Simulation summary

compound; space group; system; method; remark; result; observed
CrN; I4/mmm; -1% (001) biaxial strain; GGA-PBEsol; doubtful; density of states within about 0.4 eV of the Fermi level 0.657 states/eV per atom; -
In4PN3; P-43m; -; GFN1-xTB (tight binding); -; volume 19.6 Å³/atom; -
TiSi2GeO8; P-1; external pressure of 8 GPa; PET-OMAD-S (machine-learned potential); -; volume 8.6 Å³/atom; -
Ti2NbRu3; P4/mmm; -; PET-OMAD-S (machine-learned potential); -; formation energy -0.56 eV/atom; -
LaSb3O8; Cm; -; MACE-MPA-0 (machine-learned potential); without LO-TO splitting; highest zone-center phonon frequency 777 cm-1; -
MgZn2O3; Imm2; -; PET-OMAD-S (machine-learned potential); -; volume 11.8 Å³/atom; -
Fe2AsI; P-6m2; -; PET-OMat-S (machine-learned potential); without LO-TO splitting; highest zone-center phonon frequency 279 cm-1; -
perovskite BaSnO3; -; -; HSEsol; -; calculated smallest direct gap 2.425 eV; smallest direct gap 3.57 eV (cubic perovskite, single crystal, 300 K, STEM-EELS)
SbGaAlN3; Cc; -; SevenNet-0+D3(BJ) (machine-learned potential); -; bulk modulus 127 GPa; -
Ta5W2C7; R-3m; +2% uniaxial strain along [1-100]; GGA-PBE; -; "density of states within about 0.4 eV of the Fermi level 0.369 states/eV per atom; energy relative to the unstrained cell 5.730 meV/atom; uniaxial stress, positive in tension 8.368 GPa"; -
Ru2NiSi6; I4/mmm; -; GGA-PBEsol; without LO-TO splitting; highest zone-center phonon frequency 387 cm-1; -
B2 ScCd; Pm-3m; -; GGA-PBEsol; -; "density of states within about 0.2 eV of the Fermi level 1.106 states/eV per atom; mean Fermi velocity 3.095 10⁵ m/s"; -